Al2LuLaO6 [R32, #155] ((0001) in-plane biaxial strain of -1.2%) was studied in MACE-MPA-0 (machine-learned potential), where its average volume per atom equals 10.4 A^3/atom.

CoPtCu [P3m1] was studied in r2SCAN meta-GGA, where its DOS within ~0.2 eV of EF equals 0.799 states/eV per atom, its mean carrier speed at the Fermi energy equals 4.102 10⁵ m/s, its spin polarisation of the electronic states near the Fermi level equals -58.71 % and its largest atomic spin magnetic moment equals 2.166 μ_B.

Within DFT (PBEsol), GaAl2P3 [P3m1] (-1% biaxial strain in the (11-20) plane) is found to have a strain perpendicular to the (11-20) plane of 0.652 %.

Pt2Mo-type VNi2 [Immm] (-1% uniaxial strain along [100]) was studied in DFT (PBEsol) (remark: without LO-TO splitting), where its maximum zone-center phonon frequency (no LO-TO splitting) equals 281 cm-1.

ordered Hg0.5Zn0.5S [P3m1, #156] (+1.6% [0001] uniaxial strain) was studied in HSE06@PBE, where its theoretical Eg^dir equals 1.220 eV.

Within PET-OMat-S+D3(BJ) (machine-learned potential), alpha-cristobalite germania is found to have a Voigt–Reuss–Hill shear modulus of 22.49 GPa, an E_VRH of 50.74 GPa, an elastic stiffness c11 of 48.16 GPa, an elastic stiffness c12 of 7.60 GPa, an elastic stiffness c13 of 13.62 GPa and an elastic stiffness c33 of 38.95 GPa. In experiments on GeO2 (amorphous, vitreous), the shear modulus is 18.9 GPa (77 K) and the Young's modulus is 43.3 GPa (298 K).

Within HSE06@PBE, GeWO5 [I4mm] (on the lattice of SnWO5) is found to have a theoretical Eg^dir of 2.852 eV.

Within r2SCAN meta-GGA, AlGaNAs [P3m1, #156] is found to have a frequency of the lowest Γ-point optical mode (negative values denote imaginary frequencies) of 91.14 cm-1.

ordered In0.4Ga0.4Al0.2N [R3m, #160] (+1% [11-20] uniaxial strain) was studied in DFT-LDA, where its average strain perpendicular to the loading direction equals -0.250 %.

cubic antiperovskite Ba3NAs (-0.5% [111] uniaxial strain) was studied in DFT (PBEsol) (remark: doubtful: two programs disagree under PBEsol), where its average volume per atom equals 30.5 A^3/atom.

Ge11C [Cm] was studied in PET-OMAD-S (machine-learned potential) (remark: without LO-TO splitting), where its maximum zone-center phonon frequency (no LO-TO splitting) equals 577 cm-1.

HfWO4 [Cmmm, #65] was studied in DFT (PBEsol) (remark: doubtful: it includes the strain energy of another functional's geometry), where its heat of formation equals -2.56 eV/atom.

Within PBE+D3(BJ), GaAg2 [P-62m, #189] (1.5 GPa) (remark: doubtful) is found to have an electronic DOS g(EF) of 0.344 states/eV per atom.

Within r2SCAN meta-GGA, GeCSi2O8 [P3, #143] (5 GPa) is found to have a directional harmonic mean hole mass ⟨1/mh*⟩⁻¹ of 1.893 m0.

Within DFT (PBEsol), MgScLuO4 [I4mm] is found to have a CBM effective mass of 0.74 m0.

ReNbS4 [P-3m1, #164] was studied in PBE+D3(BJ), where its magnetic moment per atom equals 0.07 μB/atom.

Within MACE-MPA-0 (machine-learned potential), ReTiSr2O6 [Fm-3m, #225] is found to have an average volume per atom of 12.6 A^3/atom.

Pb3SeO6 [Cmcm, #63] was studied in DFT-LDA, where its average volume per atom equals 18.3 A^3/atom.

Within MACE-MPA-0 (machine-learned potential), NiCo3Fe4 [Cmmm, #65] is found to have a Voigt–Reuss–Hill shear modulus of 87.67 GPa, an E_VRH of 228.9 GPa, a Hill-averaged Poisson ratio of 0.305, an isotropic aggregate VP of 6.194 km s⁻¹, a transverse wave speed cT in a polycrystalline solid of 3.279 km s⁻¹ and a Debye temperature from elastic constants of 480.9 K.

Within r2SCAN meta-GGA, Ga3InN3Sb [P3m1, #156] ((0001) in-plane biaxial strain of -2.4%) is found to have a theoretical band gap of 0.00 eV.

NiPdGeSi [Pmn21, #31] ((001) in-plane biaxial strain of -1%) was studied in DFT (PBEsol), where its DOS within ~0.2 eV of EF equals 0.269 states/eV per atom, its total energy per atom referenced to zero strain equals 2.141 meV atom⁻¹ and its mean in-plane normal stress in the tension-positive convention equals -2.444 GPa.

WZrSi4 [P2, #3] was studied in DFT (PBEsol), where its theoretical band gap equals 0.00 eV.

infinite-layer FeCaO2 [P4/mmm, #123] was studied in DFT (PBEsol), where its magnetic moment per atom equals 0.69 μB/atom.

cubic PbZrO3 [Pm-3m] was studied in DFT (PBE), where its theoretical band gap equals 2.33 eV.

Within DFT (PBEsol), manganese(II) telluride [Cmcm, #63] (-1.2% [010] uniaxial strain) is found to have a lattice constant a of 3.904 Å, a unit-cell parameter b of 7.302 Å, a c of 5.800 Å, a density ρ of 7.332 g/cc, a ⟨dNN⟩ of 2.732 Å and a shortest Te–neighbor distance in the first coordination shell of 2.732 Å. As measured, unstrained MnTe (hexagonal, P63/mmc) has a density of 6 g/cm³ (298 K).

ZrHf2O6 [P-3m1, #164] (15 GPa) was studied in HSE06@PBE, where its theoretical band gap equals 5.68 eV.

arsenic(III) oxide [P-3m1, #164] was studied in DFT (PBEsol) (remark: without LO-TO splitting), where its maximum zone-center phonon frequency (no LO-TO splitting) equals 482 cm-1. Measurements on As2O3 (P21/c) find a highest zone-centre phonon of 814 cm⁻¹ (Raman).

Within DFT (PBE), Sn2Pb5S5Se2 [R3m, #160] ((10-10) in-plane biaxial strain of +3%) is found to have a total energy per atom referenced to zero strain of 9.591 meV atom⁻¹ and a mean in-plane normal stress in the tension-positive convention of 1.732 GPa.

Ge3ZrO8 [Cmmm, #65] was studied in DFT (PBEsol), where its theoretical band gap equals 0.00 eV.

YGaAlN3 [P3m1] (on the lattice of InGaAlN3) was studied in HSE06 hybrid DFT, where its theoretical band gap equals 3.02 eV.

Within HSE06 hybrid DFT, ScAl2GaO6 [R3] is found to have a theoretical Eg^dir of 6.647 eV.

Within WC, rock-salt tin antimonide [Fm-3m, #225] is found to have a DOS within ~0.2 eV of EF of 0.466 states/eV per atom and a mean carrier speed at the Fermi energy of 13.17 10⁵ m/s.